First-principles data

| compound | symmetry | theory | remark | E_f [eV per atom] | experimental value |
|---|---|---|---|---|---|
| hexagonal SrZn3Cu2 | P6/mmm, no. 191 | PW91 | doubtful: it includes the strain energy of another functional's geometry | -0.18 | - |
| trigonal CrMnSe2 | P-3m1, no. 164 | PET-OMat-S (machine-learned potential) | not the ground state | -0.34 | - |
| monoclinic IrNi2Cu2Al5 | Cm, no. 8 | WC | doubtful: it includes the strain energy of another functional's geometry | -0.50 | - |
| hexagonal InS | P63/mmc, no. 194 | PET-OMat-S+D3(BJ) (machine-learned potential) | - | -0.60 | InS (Pnnm): formation enthalpy = -140 kJ/mol (298 K, thermochemical tables) |
| monoclinic In4Se3S | Cm, no. 8 | TPSS | doubtful: it includes the strain energy of another functional's geometry | -0.50 | - |
| monoclinic BaNCSCl | P21/m, no. 11 | optB88-vdW | - | -1.34 | - |
| triclinic SnGeSi2O8 | P1, no. 1 | PBE+D3(BJ) | - | -2.15 | - |
| orthorhombic In2GaN2As | Imm2, no. 44 | LDA | doubtful: it includes the strain energy of another functional's geometry | -0.13 | - |
| cubic Ge4Te3S | Pm-3m, no. 221 | RPBE | - | -0.01 | - |
| trigonal SnSi2Ge3 | P3m1, no. 156 | PBEsol | - | 0.07 | - |
| zinc-blende ScN | F-43m | PET-OMat-S (machine-learned potential) | - | -1.67 | ScN (Fm-3m): formation enthalpy = -284.5 kJ/mol, or -1.474 eV/atom (single crystal, 298 K) |
| orthorhombic ZrScAgHg5 | Amm2, no. 38 | r2SCAN | - | -0.19 | - |
| FePdSn4 | I422 | r2SCAN | doubtful: it includes the strain energy of another functional's geometry | -0.01 | - |
| Zr4C3N | Pm-3m | SevenNet-0 (machine-learned potential) | - | -1.11 | - |
| rhombohedral Ba3MgZn2B3O9F3 | R3, no. 146 | vdW-DF-cx | doubtful: it includes the strain energy of another functional's geometry | -2.91 | - |
| wurtzite ZnS | - | PET-MAD-S 1.6+D3(BJ) (machine-learned potential) | - | -1.06 | ZnS (β, F-43m): formation enthalpy = -203 kJ/mol |
| hexagonal WVS4 | P-6m2, no. 187 | PBE+D3(BJ) | - | -0.98 | - |
| rhombohedral Y4Ti3SnO14 | R-3m, no. 166 | LDA | doubtful: it includes the strain energy of another functional's geometry | -3.57 | - |
| monoclinic HfSnS2Se2 | Pm, no. 6 | PET-OMat-S+D3(BJ) (machine-learned potential) | - | -0.94 | - |
| orthorhombic Al2In2AsSb3 | Cmm2, no. 35 | PBE | doubtful: it includes the strain energy of another functional's geometry | -0.17 | - |
| tetragonal Sr2S3 | I41md, no. 109 | PBEsol+D3(BJ) | - | -1.99 | - |
| hexagonal PbS | P63mc, no. 186 | PET-OMAD-S (machine-learned potential) | - | -0.50 | PbS (Fm-3m): formation enthalpy = -98.32 kJ/mol (single crystal, 298.15 K) |
| cubic Ni2SiO4 | Fd-3m, no. 227 | LDA | doubtful | -1.73 | formation enthalpy = -328 kcal/mol (spinel, 298 K) |
| Sn4SSe7 | Pm | PET-OMAD-S+D3(BJ) (machine-learned potential) | - | -0.39 | - |
| rhombohedral HfZr2Se6 | R-3, no. 148 | LDA | doubtful: it includes the strain energy of another functional's geometry | -1.34 | - |
| Pt3NiSi4 | Cm | PET-OMat-S (machine-learned potential) | - | -0.62 | - |
| orthorhombic Ag11CuSn4 | Pmm2, no. 25 | SevenNet-l3i5 (machine-learned potential) | - | -0.01 | - |
| alpha-quartz SiO2 | P3221 | PBE | - | -2.79 | formation enthalpy = -911 kJ/mol (α quartz, 298.15 K) |
| monoclinic SnSi11 | Cm, no. 8 | r²SCAN+rVV10 | doubtful: it includes the strain energy of another functional's geometry | 0.06 | - |
| monoclinic Ge2Sb2SeS4 | Cm, no. 8 | PBE | doubtful: it includes the strain energy of another functional's geometry | -0.21 | - |
| triclinic La8O4SeS7 | P1, no. 1 | MACE-MPA-0 (machine-learned potential) | - | -2.73 | - |
| FeTeSe | Pmn21 | SevenNet-0+D3(BJ) (machine-learned potential) | - | -0.38 | - |